Calculated properties

[r2SCAN] PdLa2As2 (space group P63/mmc, No. 194): volume = 25 Å³ per atom
[r2SCAN] Al5Co2 (space group P63/mmc, No. 194): volume = 13 Å³ per atom; vs lab value: volume 13.67 Å³/atom (diffraction)
[r2SCAN] LaZnSbO (space group P4/nmm): formation energy = -1.9 eV atom⁻¹
[PBE] MnCo2Si (space group Pm-3m, No. 221): formation energy = -0.3 eV atom⁻¹; vs lab value: MnCo2Si (Fm-3m): formation enthalpy -169.6 kJ/mol, or -0.4394 eV/atom (powder, 298 K, high-temperature direct synthesis calorimetry)
[PBE] NiK2H7 (space group R-3m, No. 166): magnetization M = 0.0 μB/atom
[PET-OMATPES, in a cluster expansion on structures that the potential relaxed and DFT didn't] Ti3MnN4 (space group Pm-3m, No. 221), pair: Mn Ti: order–disorder Tc (MLIP cluster expansion) = 1442 K, temperature for complete loss of chemical long-range order from an MLIP cluster expansion (CE) = 1484 K, anti-site defect concentration at T = 1000 K (MLIP-trained CE) = 2.6 %, ordering energy ΔE_ord (CE trained on ML potential energies) = 34 meV per atom
[r²SCAN+U+rVV10] FeBr2Cl (space group C2/c, No. 15): maximal altermagnetic spin-splitting energy = 0.36 eV, average altermagnetic spin splitting = 0.058 eV, E(lowest non-altermagnetic order) − E(lowest altermagnetic order) = 34.6 meV per magnetic atom
[r²SCAN+U] RuNiGd2O6 (space group P21/c, No. 14): site magnetic moment (max.) = 6.86 μB, volume magnetization μ0M = 0.00 T, energy change from FM to the most stable non-FM ordering = -17 meV per magnetic atom